Computed values

Hf8CoRhZn2 (I4/mmm)
functional: PBEsol
volume: 18 Å³/atom

Hf3NbNi2 (Fmm2)
functional: HSE06
volume: 17 Å³/atom

HfCo2Si2 (I4/mmm)
functional: MS0
volume: 13 Å³/atom

Cd3HgS3Se (Amm2)
functional: r2SCAN
volume: 26 Å³/atom

Ga2NSb (Pmc21), under 2 GPa pressure
functional: LDA
volume: 18 Å³/atom

FeAu5 (Cmmm)
functional: r2SCAN
volume: 17 Å³/atom

In2B3P2Sb3 (Imm2)
functional: r2SCAN
volume: 22 Å³/atom

Zr2S (P63/mmc)
functional: optPBE-vdW
volume: 21 Å³/atom

FeAl2 (Fddd)
functional: LDA
volume: 12 Å³/atom

Ca2Cu4Te3Se (Cm)
functional: r2SCAN
volume: 23 Å³/atom

cubic Tl2SiF6 (Fm-3m)
functional: r2SCAN
volume: 17 Å³/atom

tetragonal YNbO4 (I41/a)
functional: BEEF-vdW
volume: 13 Å³/atom
lab value: YNbO4 (C2/c): volume 12.36 Å³/atom (diffraction)